ZnAg$_3$ in Pm-3m
functional: CHGNet 0.3.0 (machine-learned potential)
volume: 17.2 Å³ per atom

SrLaFe$_2$O$_6$ in P4/mmm, -1% uniaxial strain along [001]
functional: DFT-PBEsol
volume: 11.0 Å³ per atom

Mo$_2$CrN$_3$ in Cmc2$_1$, +2.4% biaxial strain in the (001) plane
functional: DFT-r2SCAN
volume: 9.7 Å³ per atom

LaCu$_2$ in P6/mmm, at 6 GPa
functional: DFT-PBEsol
volume: 18.3 Å³ per atom
observed: LaCu2 (P6/mmm) at ambient pressure: volume 20.76 Å³/atom (diffraction)